Computed values

PBEsol predicts that hawleyite (cadmium sulfide) (uniaxial strain ∥ [110]: -1%) has an E_strained − E_unstrained of 0.398 meV atom⁻¹ and a uniaxial stress σ (positive in tension) of -0.504 GPa.

PBEsol gives Sr2ZnNi3Si4N2 (space group C222) a formation energy per atom of -0.74 eV/atom.

PET-OMat-S (machine-learned potential) gives RbTlS2 (space group P-6m2) a GH of 5.71 GPa, a Hill-averaged Young's modulus of 15.32 GPa, an elastic stiffness coefficient c11 of 30.93 GPa, an elastic stiffness coefficient c12 of 25.37 GPa, an elastic stiffness coefficient c13 of 5.45 GPa and an elastic stiffness coefficient c33 of 21.47 GPa.

MACE-MPA-0+D3(BJ) (machine-learned potential) predicts that BaZnAsH (space group P3m1) has a formation energy per atom of -0.76 eV/atom.

WC gives YScS4 (space group P-1) a calculated energy band gap of 1.50 eV.

PET-MAD-S 1.6 (machine-learned potential) gives ordered Mg0.75Zn0.25S0.75Te0.25 (space group R3m) a formation energy per atom of -1.32 eV/atom.

optB88-vdW gives Li2O (space group Pnma) a volume per atom of 8.0 A^3/atom. Experimentally, Li2O (Fm-3m) has a volume of 8.26 Å³/atom (diffraction).

MACE-MPA-0 (machine-learned potential) predicts that WMoRhAl9 (space group P312) (remark: without LO-TO splitting) has a highest Γ-point phonon frequency of 322 cm^-1.

PBEsol predicts that Mo2Ge (space group P-31m) (remark: without LO-TO splitting) has a highest Γ-point phonon frequency of 324 cm^-1.

HSE06 predicts that BaPtSb (space group P-6m2) has a calculated energy band gap of 0.00 eV. Measurements on it find a band gap of 0 eV (a metal, no gap).

PBEsol gives ordered Rb0.5K0.5HI2 (space group I222) a formation energy per atom of -0.92 eV/atom.

r²SCAN gives Na3HgF6 (space group R3) (at 16 GPa) a volume per atom of 11.1 A^3/atom.

GAM predicts that MgSc2GeO6 (space group P-3m1) (-1.6% biaxial strain in the (0001) plane) (remark: without LO-TO splitting) has a highest Γ-point phonon frequency of 770 cm^-1.

PBEsol gives ScCuAl2 (space group C2/m) a volume per atom of 15.9 A^3/atom.

r2SCAN-L predicts that Ru4As6BiP (space group Cm) (remark: doubtful: it includes the strain energy of another functional's geometry) has a formation energy per atom of -0.30 eV/atom.

PBEsol gives CdB2SiO6 (space group R-3) (with the lattice vectors of CdB2GeO6) a static εr of 11.5.

evGW@r2SCAN gives Mn2GeS4 (space group I-42m) a calculated energy band gap of 3.45 eV.

LDA gives rock-salt barium oxide (space group Fm-3m) ((001) biaxial strain, ε = +2.4%) (remark: without LO-TO splitting) a highest Γ-point phonon frequency of 163 cm^-1. As measured, unstrained BaO (Fm-3m) has a highest zone-centre phonon of 146 cm⁻¹ (infrared TO mode).

r²SCAN predicts that BaCaCuIn (space group R3m) has a DOS within ~0.2 eV of EF of 0.694 states/eV per atom, a Fermi-surface average of vF of 3.642 10⁵ m/s, a direction-averaged Drude plasma frequency of 2.985 eV, an in-plane Drude plasma frequency of 3.115 eV, a Drude ħω_p (c-axis component) of 2.705 eV and a ρ0λ averaged over transport directions of 26.68 10⁻¹⁶ Ω m².

M06-2X predicts that Th2N2Se (space group P-3m1) has a calculated direct band gap of 4.931 eV.

r²SCAN gives CaOsRuO6 (space group P312) (remark: doubtful) a directionally averaged hole effective mass (harmonic mean) of 0.953 mₑ and a largest atomic spin magnetic moment of 1.488 μB.

mBEEF gives BaIrGeO6 (space group P312) (remark: not the ground state) a DOS within ~0.2 eV of EF of 0.323 states/eV per atom, a spin polarization near the Fermi level of 60.49 % and a largest atomic spin magnetic moment of 1.383 μB.

HSE12s predicts that HgSbP (space group Cm) (uniaxial strain ∥ [010]: -1.6%) has a calculated energy band gap of 0.00 eV.

PBEsol gives SrAl2Te4 (space group Cccm) a CBM effective mass of 0.28 mₑ.

r²SCAN gives V3Ge2Sn (space group Imm2) (remark: doubtful; without LO-TO splitting) a highest Γ-point phonon frequency of 314 cm^-1.

PBEsol gives Na2PbGeCl6 (space group R3) (remark: without LO-TO splitting) a highest Γ-point phonon frequency of 240 cm^-1.

SCAN+rVV10 predicts that GeC (germanium carbide) (space group R-3m) has a volume per atom of 12.2 A^3/atom.

HSE06 predicts that Sc2Se2Te (space group Immm) ((100) biaxial strain, ε = +1%) has a calculated direct band gap of 2.127 eV.

PBEsol gives Y2Fe2BC (space group Imma) a longitudinal wave speed cL in a polycrystal of 5.338 km/s, a transverse elastic wave velocity in the polycrystal of 3.215 km/s and a Debye characteristic temperature from elastic data of 429.5 K.

LMBJ gives Sr3Al2As4 (space group C2/c) a calculated direct band gap of 1.756 eV.

vdW-DF-cx gives monoclinic tungsten diphosphide (uniaxial strain ∥ [100]: +3%) a calculated energy band gap of 0.00 eV. Measurements on unstrained WP2 (Cmc21) find a band gap of 0 eV (a metal, no gap).

MS1 gives LiHSe (lithium hydrogen selenide) (space group Cc) (uniaxial strain ∥ [001]: -1.6%) (remark: doubtful: the cells may differ in a second way, such as a distortion that only some of them made, so their differences needn't come from the stated change) a calculated energy band gap of 3.35 eV.